Calculated properties

When Se2Sn (P-3m1) is measured, the volume is 25.73 Å³/atom (diffraction). Within r²SCAN+D3(BJ), CdI2-type Se₂Sn is found to have a volume of 26.3 A^3/atom.

Within DFT (PBEsol), ordered SrSe₀.₅Te₀.₅ in R3̄m is found to have a n_∞ (orientational average) of 2.425 and a refractive index difference n_e − n_o of -0.010.

PtCd3 in C2/m was studied in MACE-MPA-0 (machine-learned potential), where its lowest zone-center optical phonon frequency (negative if imaginary) equals 40.17 1/cm.

Ti₈Hg intermetallic in I4/mmm was studied in DFT (r2SCAN), where its DOS near E_F (about ±0.2 eV) equals 1.218 states/eV per atom.